DFT results

Task: estimate the r2SCAN meta-GGA result for LiGdF4 in I41/a.
Answer: volume 12 Å³ per atom

Task: estimate the r2SCAN meta-GGA result for Sc$_{4}$ReRu$_{6}$As$_{6}$ in No. 229.
Answer: density 8.86 g/cm³, energy above competing phases 55 meV/atom, cohesive energy 5.43 eV/atom and states at Fermi level 0.34 per eV per atom

Q: What does r2SCAN meta-GGA give for Mn$_{2}$Fe$_{6}$O$_{11}$ in No. 12?
A: The density is 5.03 g/cm³, the energy above competing phases is 65 meV/atom, the cohesive energy is 5.16 eV/atom and the states at Fermi level is 0.22 per eV per atom.

Q: What does a test of r²SCAN+U's magnetic order (no splitting calculated) give for NiTa2O6 in P21/c?
A: The mean altermagnetic splitting in HSE06 is 0.000 eV.

Q: What does PBEsol+DMFT at 600 K, paramagnetic give for SrLa3ZnNiO8 in Cm (double counting: following, kelvin: 600)?
A: The gap of the paramagnet by DMFT is 0.7 eV, the paramagnet's largest lasting local moment along one axis by DMFT is 1.0 μB and the largest instantaneous local moment along one axis by DMFT is 1.36 μB.

Q: What does r²SCANh give for Ba$_{4}$As$_{2}$O in No. 39?
A: The calculated band gap is 1.5 eV.

Task: estimate the DFT (PBE) result for tetragonal Fe4Ga4Mn4Y in I4/mmm, #139.
Answer: energy of formation -0.1 eV per atom

Q: What does HSE06 hybrid DFT give for NaSe in P63/mmc?
A: The energy of formation is -0.9 eV per atom.
In experiments on it, the formation enthalpy is -193.9 kJ/mol (reaction calorimetry in liquid ammonia).

Task: estimate the r²SCAN+U result for KCr3O6 in P2/m.
Answer: volume 13 Å³ per atom

Q: What does DFT (PBE) give for Mn5O4(OH)4Br2 in Cm?
A: The density is 3.40 g/cm³ and the cohesive energy is 4.25 eV/atom.

Q: What does r2SCAN meta-GGA give for MnZnGe$_{2}$As$_{4}$ in No. 26?
A: The energy of formation is -0.2 eV per atom.

Q: What does r2SCAN meta-GGA give for Pd2Pt4Cu3Zn3 in P4/mmm (no spin)?
A: The shear modulus is 40 GPa and the Young's modulus is 113 GPa.

Q: What does HISS give for Cs$_{2}$LiLaSb$_{2}$ in No. 115?
A: The calculated band gap by HISS is 2.14 eV and the calculated excess of the least direct gap over the band gap by HISS is 0.18 eV.

Task: estimate the r²SCAN+U result for Sr$_{7}$V$_{2}$O$_{6}$(PO$_{4}$)$_{2}$P$_{2}$ in No. 164.
Answer: volume 16 Å³ per atom

Task: estimate the r²SCAN+U result for MnInBr$_{3}$ in No. 62.
Answer: net moment 0.0 μB per atom

Task: estimate the DD-RSH-CAM with spin-orbit coupling result for HfONH in No. 62.
Answer: calculated excess of the least direct gap over the band gap by DD-RSH-CAM 0.13 eV